DFT results

| Compound | Space group | Method | Remark | Result | experiment |
|---|---|---|---|---|---|
| tetragonal Fe₉CoPd₂ | P4/mmm | MACE-MPA-0 (machine-learned potential) | - | shear modulus (Hill average) 69.73 GPa; Young's modulus (Hill average) 185.3 GPa; elastic constant C11 303.5 GPa; elastic constant C12 77.49 GPa; elastic constant C13 162.2 GPa; elastic constant C33 216.7 GPa | - |
| zinc-blende cadmium(II) selenide | F-43m | MACE-MPA-0 (machine-learned potential) | - | shear modulus (Hill average) 12.49 GPa; Young's modulus (Hill average) 33.83 GPa; elastic constant C11 47.66 GPa; elastic constant C12 34.29 GPa; elastic constant C44 18.96 GPa; Poisson's ratio (Hill average) 0.354 | CdSe (F-43m): Young's modulus 53 GPa (film, on GaSb (211)B substrate, nanoindentation); CdSe (P63mc): shear modulus 15.29 GPa (polycrystal, 295 K, from pulse-echo speeds of sound), Poisson's ratio 0.37 |
| orthorhombic In₃PAs₂ | Imm2 | PBE | doubtful | shear modulus (Hill average) 26.45 GPa; Young's modulus (Hill average) 67.83 GPa; Poisson's ratio (Hill average) 0.282; Vickers hardness (empirical estimate) 3.995 GPa; longitudinal speed of sound in a polycrystal 4.136 km/s; transverse speed of sound in a polycrystal 2.279 km/s | - |
| wurtzite indium monophosphide | - | LDA | - | shear modulus (Hill average) 33.42 GPa; Young's modulus (Hill average) 86.62 GPa; elastic constant C11 118.9 GPa; elastic constant C12 51.88 GPa; elastic constant C13 39.19 GPa | InP (F-43m): Young's modulus 89 GPa; InP (zincblende, F-43m): shear modulus 36.5 GPa (isotropic polycrystal average) |